First-principles data

Task: estimate the PBE0@PBE result for stishovite (SiO2).
Answer: computed band gap 7.91 eV
As measured, SiO2 (P42/mnm) has an optical gap of 8.75 eV (single crystal, 290 K, optical absorption threshold).

Q: What does PBE+D3(BJ) give for the lutetium lanthanum telluride LuLaTe6 (Amm2) (ε_[100] = +2.4%, uniaxial)?
A: The computed band gap is 0.00 eV.

Q: What does rSCAN give for ordered Hf0.5Zr0.5N (P-6m2) (under biaxial strain of -2.4% in the (0001) plane)?
A: The computed band gap is 0.00 eV.

Task: estimate the DFT-PBE result for ordered Ga0.75Al0.25N (Cm) (biaxially strained by -3% in the (010) plane, cell otherwise fixed).
Answer: computed band gap 2.66 eV
In experiments on Ga0.75Al0.25N (alloy, amorphous), the optical gap is 4.1 eV (film, from transmission cutoff near 300 nm, UV-visible transmission).

Q: What does HSE06@PBE give for Sn2GeSiO8 (P2/m) (under biaxial strain of +4.5% in the (001) plane)?
A: The computed band gap is 2.68 eV.

Task: estimate the PBE0 result for TiSiO4 (I-4).
Answer: computed band gap 6.62 eV

Task: estimate the optB88-vdW result for the magnesium oxide MgO (P4/mmm).
Answer: computed band gap 1.68 eV
When MgO (Fm-3m) is measured, the band gap is 7.8 eV (direct).

Q: What does DFT-PBEsol give for the lead zirconium titanium oxide Pb3ZrTi2O9 (Pmm2)?
A: The computed band gap is 2.05 eV.

Task: estimate the DFT-PBEsol result for Cs2NaYF6 (Fm-3m).
Answer: computed band gap 7.51 eV

Q: What does r²SCAN+rVV10 give for Au8O3S (P-42m) (under biaxial strain of -0.8% in the (001) plane)?
A: The computed band gap is 0.69 eV.

Q: What does DFT-PBEsol give for GaAlPSb (P3m1) (+1% biaxial strain in the (0001) plane)?
A: The computed band gap is 0.00 eV.

Q: What does DFT-PBE give for CoCu2Al6 intermetallic (I4/mmm) (at 3 GPa)?
A: The computed band gap is 0.00 eV.